layered LiMoO2 (R-3m): theory against experiment

Lattice constant c: calculated: r2SCAN meta-GGA 16.07 Å; DFT (PBEsol) 16.02 Å | measured: 15.474 Å (neutron powder diffraction)
Lattice constant a: calculated: r2SCAN meta-GGA 2.768 Å; DFT (PBEsol) 2.756 Å | measured: 2.866 Å (neutron powder diffraction)